Calculated properties

Hg5Se4Te (space group I-4m2), +2% uniaxial strain parallel to [001] | MACE-MPA-0 (machine-learned potential) (remark: without LO-TO splitting) | highest optical phonon frequency at Γ 154 1/cm
LuAgV4O12 (lutetium silver vanadium oxide) (space group P-1) | vdW-DF-C09 (remark: doubtful: it includes the strain energy of another functional's geometry) | ΔHf -2.62 eV atom⁻¹
PtNi3Ti2Si2 (space group Pm), -1.2% uniaxial strain along [001] | PBE | lattice constant a 4.790 Å | unit cell dimension b 4.060 Å | unit-cell parameter c 5.440 Å | theoretical density 8.248 g/cm³ | mean nearest-neighbour distance 2.446 Å | distance from platinum to the closest atom in its first coordination shell 2.450 Å
Sr2CaMoO6 (strontium calcium molybdenum oxide) (space group I4/m) | r2SCAN+D3(BJ) | cell volume per atom 13.6 Å³ per atom [expt.: Sr2CaMoO6 (P21/c): volume = 13.79 Å³/atom (diffraction)]
Ti3NbCo8 (space group R3m) | PBEsol | lattice constant a 4.657 Å | unit-cell parameter c 22.82 Å | theoretical density 8.231 g/cm³ | mean nearest-neighbour distance 2.447 Å | distance from niobium to the closest atom in its first coordination shell 2.714 Å | longest Nb bond length in the first coordination shell 2.881 Å
trigonal Te (space group P3_221) | PBE+D3(BJ) | bulk modulus B0 36 GPa [expt.: bulk modulus = 23 GPa (298 K)]
SiGe (space group R-3m), (10-10) in-plane biaxial strain of +3% | LAK | cell volume per atom 23.2 Å³ per atom
CuInTe2 (copper indium telluride) (space group C2/m) | PET-MAD-S 1.6 (machine-learned potential) | lowest q = 0 optical phonon frequency ν_opt (minus sign if imaginary) 39.22 1/cm
zinc-blende SiSn, +2% uniaxial deformation along [111], cell otherwise fixed | rSCAN | mh* (harmonic average over directions) 0.092 m_0 | E_strain 4.423 meV per atom | uniaxial stress σ (positive in tension) 2.551 GPa
GaInPAs (space group Pmm2), -1.2% uniaxial strain parallel to [010] | PBE | lattice constant a 4.112 Å | unit cell dimension b 4.088 Å | unit-cell parameter c 5.913 Å | theoretical density 4.851 g/cm³ | mean nearest-neighbour distance 2.480 Å | distance from arsenic to the closest atom in its first coordination shell 2.486 Å
AlGaP2 (space group P-4m2) | LDA | mh* (harmonic average over directions) 0.254 m_0
alpha-Al2O3 (space group R-3c) | PBE | lowest q = 0 optical phonon frequency ν_opt (minus sign if imaginary) 286.7 1/cm | one-third of the trace of the high-frequency dielectric tensor 3.261 | direction-averaged n(0) 1.806 | birefringence Δn (ne − no) -0.009 [expt.: electronic permittivity = 3.1 (single crystal, 300 K), refractive index = 1.76 (sapphire, visible), size of the birefringence = 0.008 (sapphire, single crystal, at 1053 nm)]
La2Au4ZnGe (space group R-3m) | PBEsol | cell volume per atom 21.4 Å³ per atom
SrAg2Ge2 (strontium silver germanide) (space group I4/mmm) | PBEsol | DOS near EF (about ±0.2 eV) 0.301 states/eV per atom
TeSO6 (space group R-3), under an applied pressure of 3 GPa | PBEsol (remark: without LO-TO splitting) | highest optical phonon frequency at Γ 791 1/cm
Y2Sc2GaN5 (yttrium scandium gallium nitride) (space group R3m) | SevenNet-l3i5 (machine-learned potential) | ΔHf -1.42 eV atom⁻¹